ZnBi₅ [#189], at 6 GPa; PBEsol; lattice constant a: 5.791 Å; lattice constant c: 5.356 Å; density: 11.85 g/cm³; mean distance to the nearest neighbour: 3.211 Å; mean distance from the Zn site to its 12 nearest neighbours: 3.285 Å
KBe₂BO₃F₂ [#155], started as R32; SevenNet-0 (machine-learned potential); volume: 12.3 Å³/atom; vs expt.: volume 11.78 Å³/atom (diffraction)
GaGe₂SbS₅, isolated sheet, on the lattice of ScGe2SbS5; r2SCAN; hole mass (harmonic mean over directions): 0.737 m_e
MoO2 [Pnnm], on the lattice of MnO2; rev-vdW-DF2; calculated band gap: 0.00 eV
HfTiSnSiO₈ [#119]; PBEsol; lattice constant a: 6.497 Å; lattice constant c: 6.441 Å; density: 6.121 g/cm³; mean distance to the nearest neighbour: 1.818 Å; shortest distance from O to its first shell of neighbours: 1.638 Å; longest distance from O to its first shell of neighbours: 1.924 Å
lithium bismuthate (LiBiO₃) [#167]; PBE; mean electron effective mass: 0.54 m_e
ZnBi₂S₄, isolated sheet; LDA; electron affinity: 5.33 eV
LaNbC₂ [#123], on the lattice of ScNbC2; PBEsol; lowest optical phonon at the zone centre (negative if imaginary): -381.8 cm⁻¹
Mg₂PI [#160]; SevenNet-l3i5+D3(BJ) (machine-learned potential) (remark: without LO-TO splitting); highest zone-center phonon frequency: 438 cm-1
Si₃C [#160], -2% uniaxial strain along [0001]; PBEsol; density of states within about 0.2 eV of the Fermi level: 0.209 states/eV per atom; mean Fermi velocity: 7.617 10⁵ m/s
PtSiCSn [#160]; LDA (VWN); calculated band gap: 0.00 eV
cubic perovskite lead metastannate [#221]; optB88-vdW; shear modulus (Hill average): 80.75 GPa; Young's modulus (Hill average): 201.6 GPa; elastic constant C11: 239.1 GPa; elastic constant C12: 80.77 GPa; elastic constant C44: 81.83 GPa
AlB₂N₂P [#156]; PBE; mean electron effective mass: 0.41 m_e
W4CoCu [R-3m]; PET-OMat-S (machine-learned potential); elastic constant C11: 264.0 GPa; elastic constant C12: 208.4 GPa; elastic constant C13: 210.8 GPa; elastic constant C33: 207.0 GPa; elastic constant C44: -10.48 GPa
Mo3IrO8 [R-3], -1.6% biaxial strain in the (0001) plane; PBE; lattice constant a: 6.942 Å; lattice constant c: 8.741 Å; density: 8.303 g/cm³; mean distance to the nearest neighbour: 2.016 Å; shortest distance from Mo to its first shell of neighbours: 2.008 Å; longest distance from Mo to its first shell of neighbours: 2.045 Å
MoSeTe [#187], +2.25% biaxial strain in the (0001) plane; r2SCAN (remark: doubtful: the gap is so narrow that the bands may be inverted); hole mass (harmonic mean over directions): 0.798 m_e
Ga₂AlPAs₂ [#5]; MACE-MPA-0 (machine-learned potential); formation energy: -0.43 eV/atom
CsTaS₃ [#186], +2% biaxial strain in the (0001) plane, other dimensions held; PET-OMat-S (machine-learned potential); energy relative to the unstrained cell: 1.958 meV/atom; mean in-plane stress, positive in tension: 0.489 GPa
lonsdaleite germanium, -2.4% biaxial strain in the (10-10) plane; Tersoff (force field); lowest optical phonon at the zone centre (negative if imaginary): 107.3 cm⁻¹
Zn₂InGa₃O₈ [#166]; SCAN; mean electron effective mass: 0.24 m_e
Tm2Hf2V4Si7 [I4/mmm]; PBE; volume: 16.2 Å³/atom
TiNb₂N₃ [#164]; HSEsol; calculated band gap: 0.00 eV
Ta₃NbO₁₀ [#38], -2.4% biaxial strain in the (001) plane; PBEsol; energy relative to the unstrained cell: 10.71 meV/atom; mean in-plane stress, positive in tension: -4.023 GPa
TiMoN₂ [#164]; PBEsol (remark: doubtful); density of states within about 0.2 eV of the Fermi level: 0.256 states/eV per atom
PtTe [#194], at 1 GPa; PBE; density of states within about 0.2 eV of the Fermi level: 0.532 states/eV per atom; mean Fermi velocity: 6.806 10⁵ m/s
Mg₂ZrTiO₆ [#225]; AM05 (remark: doubtful: it includes the strain energy of another functional's geometry); formation energy: -2.60 eV/atom
RbBiRu₂O₆ [#123]; MACE-MPA-0 (machine-learned potential); bulk modulus: 161 GPa
PbCdF₄ [#123]; PBE0; calculated smallest direct gap: 5.922 eV
BiMn₂SbO₆ [#146], +0.75% biaxial strain in the (0001) plane; PBEsol; net magnetic moment: 0.80 μB/atom
SnSi₄Ge₅ [#119], -3.6% biaxial strain in the (001) plane; PBE; volume: 22.3 Å³/atom
SnSiAs₂ [#156]; PBEsol; density of states within about 0.2 eV of the Fermi level: 0.404 states/eV per atom; mean Fermi velocity: 5.660 10⁵ m/s
BaSrO₂ [#166], P2/m order; SevenNet-0 (machine-learned potential); energy relative to the R-3m order: 0.000 meV/atom